MoNi₂ (space group P6/mmm) by GGA-PBEsol => atomic volume 11.9 Å3/atom
HfAl₅ (space group Cmmm), +1% strain applied along the [001] axis by r²SCAN => atomic volume 16.7 Å3/atom
ZnSiP2 (space group Cm) by TM (remark: doubtful: the cell isn't fully relaxed) => atomic volume 18.7 Å3/atom
ordered Ge₀.₂₅Si₀.₇₅ (space group I4̄2d) by r²SCAN => atomic volume 20.7 Å3/atom
Zn₆Se₅O (space group Pm) by r²SCAN => atomic volume 20.7 Å3/atom
KNaLi₂Se₂ (space group P4mm) by SevenNet-l3i5 (machine-learned potential) => atomic volume 22.8 Å3/atom
Rb₃NbO₄ (space group Imm2) by MACE-MPA-0 (machine-learned potential) => atomic volume 25.1 Å3/atom
Ba₃Sc₄O₉ (space group R3̄) by rigid-ion Morse (force field) => atomic volume 14.6 Å3/atom
LiPtGa2 (space group Fm-3m) by GGA-PBEsol => atomic volume 14.1 Å3/atom [observed: volume = 13.87 Å³/atom (diffraction)]
Ca₄Po₃Te (space group Pm3̄m) by PET-MAD-S 1.6 (machine-learned potential) => atomic volume 34.1 Å3/atom
cubic germanium monosulfide (space group Fm3̄m) by r2SCAN+rVV10 => atomic volume 19.4 Å3/atom [observed: GeS (Pnma): volume = 20.48 Å³/atom (diffraction)]
SnGe₂C (space group R3m), ε_biax = +1% in the (0001) plane by PET-OMAD-S (machine-learned potential) => atomic volume 19.4 Å3/atom
Ir₃Ru (space group Imm2) by GGA-PBEsol => atomic volume 13.9 Å3/atom
Nb₃SeO₈ (space group C2/m) by HSE06+D3(BJ) => atomic volume 12.6 Å3/atom
HfSn4S6Se4 (space group P3m1), -1.5% biaxial strain in the (0001) plane by PET-OMat-S+D3(BJ) (machine-learned potential) => atomic volume 23.1 Å3/atom
LiSrIrH₆ (space group F4̄3m) by GGA-PBEsol => atomic volume 10.5 Å3/atom
MoO₃ (molybdenum(VI) oxide) (space group P6₃), ε_biax = -2.4% in the (101̄0) plane by PET-OMat-S (machine-learned potential) => atomic volume 12.1 Å3/atom [observed: unstrained MoO3 (Pnma): volume = 12.69 Å³/atom (diffraction)]
Co₉NiIr₂ (space group P6̄2m) by MACE-MPA-0 (machine-learned potential) => atomic volume 11.7 Å3/atom
YHfSb (space group P4/nmm) by r²SCAN => atomic volume 25.0 Å3/atom
SiO₂ (silica) (space group I4̄2d), +2% strain applied along the [110] axis by HSE06 => atomic volume 15.8 Å3/atom [observed: unstrained SiO2 (P3121): volume = 12.58 Å³/atom (diffraction)]
Ca₂PdGe (space group Amm2) by r2SCAN+SOC => atomic volume 25.1 Å3/atom
HfAs (space group R3m) by OFR2 => atomic volume 19.4 Å3/atom
Ca2BN2Cl (space group R-3m) by PET-OMAD-S (machine-learned potential) => atomic volume 17.2 Å3/atom [observed: Ca2BN2Cl (Pnma): volume = 16.94 Å³/atom (diffraction)]
Ti₂Ag (space group I4/mmm), -0.5% strain applied along the [001] axis by HSE06 => atomic volume 17.1 Å3/atom